[HSE06] Tl6SnBr8 [R-3]: computed Eg (direct) = 3.28 eV, computed band gap in the presence of spin-orbit coupling = 2.99 eV
[HSE06] Be2Sn2As3P [C2]: computed Eg (direct) = 1.54 eV, computed band gap in the presence of spin-orbit coupling = 1.26 eV
[HSE06] antiperovskite Mg3SbN: computed Eg (direct) = 1.56 eV; vs lab value: Mg3SbN (Pm-3m): smallest direct gap = 1.3 eV (film, 295 K, optical absorption onset)
[HSE06] LaTmCu2W4O16 [P1] (remark: 4f levels left out): computed Eg (direct) = 2.77 eV, computed band gap in the presence of spin-orbit coupling = 2.67 eV
[HSE06] arsenopyrite-type FeAsTe: computed Eg (direct) = 1.62 eV, computed band gap in the presence of spin-orbit coupling = 1.51 eV
[HSE06] YScO2(O2) [Cm]: computed Eg (direct) = 5.60 eV
[HSE06] α′-Ga2S3 [Cc]: computed Eg (direct) = 2.96 eV, computed band gap in the presence of spin-orbit coupling = 2.95 eV; vs lab value: band gap = 3.05 eV (monoclinic, single crystal, 300 K, thermoreflectance), band gap = 2.8 eV
[HSE06] BaCuScS3 [Cmcm]: computed Eg (direct) = 1.98 eV, computed band gap in the presence of spin-orbit coupling = 1.74 eV; vs lab value: band gap = 2.06 eV (powder, diffuse reflection spectroscopy)
[HSE06] AgMgGaTe3 [Cm]: computed Eg (direct) = 1.09 eV, computed band gap in the presence of spin-orbit coupling = 0.97 eV
[HSE06] GaSb3O6 [Cmc2_1]: computed Eg (direct) = 4.22 eV, computed band gap in the presence of spin-orbit coupling = 4.02 eV, theoretical density = 5.24 g cm⁻³, energy above the lowest-energy combination of other phases = 142 meV atom⁻¹
[HSE06] Ba2AgScO4 [P4/mmm]: computed Eg (direct) = 3.31 eV, computed band gap in the presence of spin-orbit coupling = 3.12 eV
[HSE06] K2Sn2Se5 [C2/c]: computed Eg (direct) = 1.85 eV, computed band gap in the presence of spin-orbit coupling = 1.67 eV